Simulation summary

SnVO(PO₄) [P1̄] was studied in HSE06, where its electronic dielectric constant equals 4.19, its optical index n equals 2.05, its n_max − n_min equals 0.112, its optical reflectivity at photon energies below E_g equals 0.118 and its electronic polarizability equals 12.5 Å³ per formula unit.
SrVTeO₆ [P312] was studied in HSE06, where its electronic dielectric constant equals 3.66, its optical index n equals 1.91, its n_max − n_min equals 0.293, its optical reflectivity at photon energies below E_g equals 0.098 and its electronic polarizability equals 13.9 Å³ per formula unit.
LiMnTiF₆ [P321] was studied in r²SCAN+U and HSE06 (remark: has imaginary modes), where its electronic dielectric constant equals 2.31, its optical index n equals 1.52, its n_max − n_min equals 0.002, its optical reflectivity at photon energies below E_g equals 0.043, its electronic polarizability equals 7.55 Å³ per formula unit and its highest polar longitudinal optical phonon frequency equals 629 cm^-1.
SrBON [P2₁/c] was studied in r²SCAN, where its electronic dielectric constant equals 3.55, its lattice contribution to the permittivity ε_latt equals 6.61, its optical index n equals 1.88, its n_max − n_min equals 0.131, its optical reflectivity at photon energies below E_g equals 0.094 and its electronic polarizability equals 5.60 Å³ per formula unit.
AgCrMo₂O₈ [P3̄m1] was studied in r²SCAN+U and HSE06 (remark: has imaginary modes), where its electronic dielectric constant equals 3.85, its optical index n equals 1.96, its n_max − n_min equals 0.145, its optical reflectivity at photon energies below E_g equals 0.106, its electronic polarizability equals 20.4 Å³ per formula unit and its highest polar longitudinal optical phonon frequency equals 976 cm^-1.
Within HSE06, Sr₂SnO₂S₂ [C2/m] is found to have an electronic dielectric constant of 4.57, an optical index n of 2.14, a n_max − n_min of 0.245, an optical reflectivity at photon energies below E_g of 0.131 and an electronic polarizability of 18.1 Å³ per formula unit.
Within HSE06, Na2Cd(SO4)2·4H2O [P21/c] is found to have an electronic dielectric constant of 2.25, an optical index n of 1.50, a n_max − n_min of 0.008, an optical reflectivity at photon energies below E_g of 0.040 and an electronic polarizability of 18.2 Å³ per formula unit.
Within r²SCAN, ZnPt(CN)4 [P42/mcm] is found to have an electronic dielectric constant of 2.68, a lattice contribution to the permittivity ε_latt of 0.73, an optical index n of 1.64, a n_max − n_min of 0.134, an optical reflectivity at photon energies below E_g of 0.058 and an electronic polarizability of 16.5 Å³ per formula unit.
Ca₃Si₂O₆(OH)₂·2H₂O [Cc] was studied in r²SCAN, where its electronic dielectric constant equals 2.70, its lattice contribution to the permittivity ε_latt equals 5.34, its optical index n equals 1.64, its n_max − n_min equals 0.017, its optical reflectivity at photon energies below E_g equals 0.059 and its electronic polarizability equals 18.4 Å³ per formula unit. In experiments on it, the refractive index is 1.62 (afwillite, at 589 nm).
BaV₂SiO₈ [P3̄] was studied in HSE06, where its electronic dielectric constant equals 3.44, its optical index n equals 1.86, its n_max − n_min equals 0.044, its optical reflectivity at photon energies below E_g equals 0.090 and its electronic polarizability equals 17.8 Å³ per formula unit.
Within r²SCAN, SrB₂O₄ [Pbcn] is found to have an electronic dielectric constant of 2.64, a lattice contribution to the permittivity ε_latt of 3.70, an optical index n of 1.63, a n_max − n_min of 0.134, an optical reflectivity at photon energies below E_g of 0.057 and an electronic polarizability of 7.26 Å³ per formula unit. As measured, it has a refractive index of 1.65 (powder, at 589 nm, middle principal value, grain immersion).
Ag₆TaNbS₈ [P4̄m2] was studied in HSE06, where its electronic dielectric constant equals 4.39, its optical index n equals 2.10, its n_max − n_min equals 0.000, its optical reflectivity at photon energies below E_g equals 0.125 and its electronic polarizability equals 54.8 Å³ per formula unit.